formula; space group; functional; compression modulus [GPa]; measured
ZnPo; F-43m; r2SCAN+rVV10; 45; -
monoclinic Pb3TiO8 (lead titanium oxide); P2/c; r2SCAN+rVV10; 148; -
In5Te4Se4; P2/m; r2SCAN+rVV10; 31; -
tetragonal V5O20P3; P4/n; DFT (r2SCAN); 42; -
trigonal AuPt2Sb2Te4; P-3m1; r2SCAN+rVV10; 63; -
trigonal Cr4Mo2O9 (chromium molybdenum oxide); P-3c1; r2SCAN+U; 220; -
cubic Ag3Si5As6; I-43m; r2SCAN+rVV10; 73; -
orthorhombic PdRa2HO2; Immm; r2SCAN+rVV10; 81; -
tetragonal CsPd2Rh2O8 (cesium palladium rhodium oxide); P42/m; DFT (r2SCAN); 151; -
monoclinic CuNi3Te4 (copper nickel telluride); C2/m; r2SCAN+rVV10; 104; -
tetragonal intermetallic RuPt8; I4/mmm; DFT (r2SCAN); 258; -
monoclinic Ca3N2 (calcium nitride); C2/m; DFT (r2SCAN); 75; -
trigonal MnPt3Se7 (manganese platinum selenide); P-3; r2SCAN+rVV10; 54; -
tetragonal intermetallic Ca5Pd2Au; I4/mcm; DFT (r2SCAN); 41; -
tetragonal Mg8Al11Sn8As27 (magnesium aluminum tin arsenide); I-4; r2SCAN+rVV10; 62; -
orthorhombic AlTi5GeSi8; Amm2; DFT (r2SCAN); 133; -
trigonal TaMo5Te8 (tantalum molybdenum telluride); P31; DFT (r2SCAN); 35; -
PbBiAlTiO6; P4/m; DFT (PBEsol); 66; -
orthorhombic B2AsP; Pna21; DFT (r2SCAN); 155; -
Sc4Ti2C4NBr; P-3m1; DFT (r2SCAN); 153; -
trigonal AlCaNaTeO6; P312; r2SCAN+rVV10; 135; -
monoclinic Si9O17Te; P21; DFT (r2SCAN); 18; -
triclinic InFe15YSi15O48; P1; r2SCAN+U; 79; -
monoclinic MoTe2 (molybdenum telluride); P21/m; r2SCAN+D4; 36; bulk modulus 24 GPa (1T' monoclinic, high-pressure XRD equation of state)